Simulation summary

NaCl-type strontium oxide was studied in SCAN, where its computed band gap equals 3.80 eV. Measurements on it find a band gap of 5.8 eV.

Within HSE06, AgLi$_{2}$AsS$_{4}$ in I-42m is found to have a computed band gap of 2.59 eV.

Al$_{4}$FeMn$_{3}$ in P4/mmm (biaxially strained by +3% in the (110) plane, cell otherwise fixed) was studied in HSE03 (remark: doubtful: it relaxed to a cell whose proportions differ from the given one's by over 8%), where its computed band gap equals 0.00 eV.

Within GGA-PBEsol, ordered In$_{0.25}$Ga$_{0.25}$Al$_{0.5}$P in Amm2 is found to have a computed band gap of 1.29 eV.

Within HISS+SOC, IrO2 in P42/mnm (+2% uniaxial strain along [100]) is found to have a computed band gap of 0.00 eV. Experiment gives unstrained IrO2 (rutile, P42/mnm) a band gap of 0 eV (metallic, no gap).

Within GGA-PBEsol, ordered HfAuIn$_{0.25}$Ga$_{0.75}$ in P-43m is found to have a computed band gap of 0.51 eV.

SnAs$_{4}$Se$_{7}$ in P-3m1 was studied in HISS, where its computed band gap equals 0.57 eV.

Within HISS, RhZr$_{2}$Mg in P4mm (P = 6 GPa) is found to have a computed band gap of 0.00 eV.

Cd$_{2}$Hg$_{2}$BeS$_{5}$ in Imm2 was studied in LAK, where its computed band gap equals 1.15 eV.

Within PBEsol+SOC, LaSeF (lanthanum fluoride selenide) in P6$_{3}$/mmc is found to have a computed band gap of 1.48 eV. When it is measured, the band gap is 2.81 eV (powder, diffuse reflectance).

Within HSE06, Sr2LuBiO6 in Fm-3m is found to have a computed band gap of 3.83 eV.

GeH$_{3}$Cl (chlorogermane) in Cmc2$_{1}$ (P = 6 GPa) was studied in evGW@r2SCAN, where its computed band gap equals 7.64 eV.

Within HISS+SOC, CdGeP2 in P-4m2 (on the lattice of ZnGeP2) is found to have a computed band gap of 0.97 eV. When unstrained CdGeP2 (chalcopyrite, I-42d) is measured, the band gap is 1.8 eV (298 K).

ordered HgSn$_{0.5}$Ge$_{0.5}$P$_{2}$ in I-4 (in the Hg$_{2}$SnGeAs$_{4}$ lattice) was studied in HSE06, where its computed band gap equals 0.00 eV.

ScCo2In in Cmmm was studied in HSE06, where its computed band gap equals 0.00 eV.

Within QSGW, AlSc$_{2}$N$_{3}$ in I4/mmm is found to have a computed band gap of 1.80 eV.

InLiNa$_{2}$Br$_{6}$ in R3 was studied in HSE06, where its computed band gap equals 4.10 eV.

ordered RhCd$_{0.5}$Hg$_{1.5}$ in Cmmm was studied in HISS+SOC, where its computed band gap equals 0.00 eV.

Within r2SCAN+rVV10, Hg$_{2}$MgS$_{3}$ in P3m1 is found to have a computed band gap of 0.44 eV.

CuBa$_{2}$O$_{2}$I in R-3m was studied in PBEsol+U, where its computed band gap equals 2.75 eV.

Ir2RhZn in I-4m2 was studied in HSE06, where its computed band gap equals 0.00 eV.

ZrIn$_{2}$F$_{6}$ in P-3m1 (under biaxial strain of -2.4% in the (0001) plane) was studied in HSE06, where its computed band gap equals 3.76 eV.

Within GGA-PBEsol, RuMgSi$_{2}$O$_{6}$ in C2/m is found to have a computed band gap of 0.79 eV.

PbCdSr$_{2}$S$_{4}$ in P2/m was studied in LDA, where its computed band gap equals 1.35 eV.